Computed values

| crystal | symmetry | case | method | remark | ω_max(Γ) [cm⁻¹] | experimental value |
|---|---|---|---|---|---|---|
| ZrIrPdAl | F-43m | - | PET-MAD-S 1.6 (machine-learned potential) | without LO-TO splitting | 259 | - |
| PtRh2Co | I-4m2 | - | HSEsol | without LO-TO splitting | 267 | - |
| scheelite-type WBaO4 | I4_1/a | +3% biaxial strain in (001), no Poisson relaxation | GGA-PBEsol | without LO-TO splitting | 907 | unstrained WBaO4 (scheelite, I41/a): highest zone-centre phonon = 926 cm⁻¹ (single crystal, 300 K, Raman scattering) |
| ZnCr2B | P6_3/mmc | - | HSE | without LO-TO splitting | 756 | - |
| RuLa | Pm-3m | - | PET-OMAD-S (machine-learned potential) | without LO-TO splitting | 101 | - |
| Cr3Ta4 | P6/mmm | +3.6% [0001] uniaxial strain, lateral dimensions fixed | HSE | without LO-TO splitting | 303 | - |
| La6BiPSe4 | C2/m | - | r²SCAN | without LO-TO splitting | 234 | - |
| CsNa2As | Fm-3m | - | GGA-PBEsol | without LO-TO splitting | 136 | - |
| Sr3SSe2 | P-3m1 | 0.5 GPa | r²SCAN+D3(BJ) | without LO-TO splitting | 243 | - |
| SnBaF4 | Amm2 | lattice fixed to that of BaGeF4 | r²SCAN | without LO-TO splitting | 377 | SnBaF4 (P4/nmm): highest zone-centre phonon = 467 cm⁻¹ (powder, Raman at ambient pressure) |
| chalcopyrite AgInS2 | I-42d | +4.5% shear strain between [100] and [001] | HSE | without LO-TO splitting | 331 | - |
| GaSc3C | P6_3/mmc | - | MACE-MPA-0 (machine-learned potential) | without LO-TO splitting | 559 | - |
| delafossite CoPdO2 | R-3m | +1.2% (0001) biaxial strain | PET-MAD-S 1.6 (machine-learned potential) | without LO-TO splitting | 696 | unstrained CoPdO2 (delafossite, R-3m): highest zone-centre phonon = 730 cm⁻¹ (single crystal) |
| SnCd5S4Se2 | P-3m1 | - | PET-OMAD-S (machine-learned potential) | without LO-TO splitting | 243 | - |
| KCsGe2F6 | Pm | - | HSE | without LO-TO splitting | 563 | - |
| Ag2Sr2SeTeF2 | P4mm | - | AM05 | without LO-TO splitting | 279 | - |